First-principles data

r2SCAN+rVV10 run on NiPS3 (nickel hexathiohypodiphosphate) (space group C2/m), 2D sheet, 1 layer (remark: not the ground state) finished: theoretical bandgap = 0.8 eV [observed: NiPS3 (C2/m): optical gap 1.42 eV (nanostructure, 17 layers, absorbance onset)]
DFT (PBE) run on NdGaO3 (neodymium gallium oxide) (space group R-3c) finished: magnetic moment per atom = 0.6 μ_B/atom
SevenNet-l3i5 (machine-learned potential) run on molybdenum thallium telluride (Mo3TlTe3) (space group P63/m) finished: V/N = 27 A^3/atom [observed: volume 25.20 Å³/atom (diffraction)]
DFT (PBEsol) run on GeSi2N4 (space group Pm), neutral missing nitrogen atom (site 7 of 8), 28-atom cell finished: avg. 1NN radial relaxation around the defect (+ outward, − inward) = -0.129 Å, largest displacement of a host atom = 0.160 Å
r2SCAN+D3(BJ) run on ordered Sb2Se1.5Te1.5 (space group Cm), 2D sheet, 2 layers finished: cleavage energy Ecl = 0.3 J/m²
MACE-MPA-0+D3(BJ) (machine-learned potential) run on Bi4Sb2Te9 (space group C2/m) finished: V/N = 33 A^3/atom
DFT (PBE) run on cesium sodium tantalum sulfide (Cs2NaTaS4) (space group Fddd) finished: V/N = 37 A^3/atom
PW91 run on NbW (space group Cmmm), (100) surface, 8.0 Å film (remark: doubtful: it includes the strain energy of another functional's geometry) finished: surface energy = 3.2 J/m²
r2SCAN meta-GGA run on ordered ZnSe0.2Te0.8 (space group R3m), (11-20) face, 8.5 Å film finished: ionization energy = 5.5 eV
HSE06 hybrid DFT run on ZnSe, (110) film, about 12 Å thick, with Te for the outermost Se finished: theoretical Eg^dir = 2.269 eV
DFT (PBEsol) run on Ta3N5 (tritantalum pentanitride), (001) slab, about 10 Å thick, with V for the outermost Ta finished: ⟨dNN⟩ = 1.906 Å, thickness t measured between outermost atomic centres = 8.665 Å, substituent–host NN distance in the slab = 1.666 Å
DFT (PBE) run on rocksalt sodium fluoride, potassium incorporated on the sodium sublattice, 1 in 16 finished: theoretical maximum gap around the Fermi energy = 6.191 eV, theoretical HOMO-LUMO gap = 6.191 eV [observed: undoped NaF (Fm-3m): band gap 11.5 eV]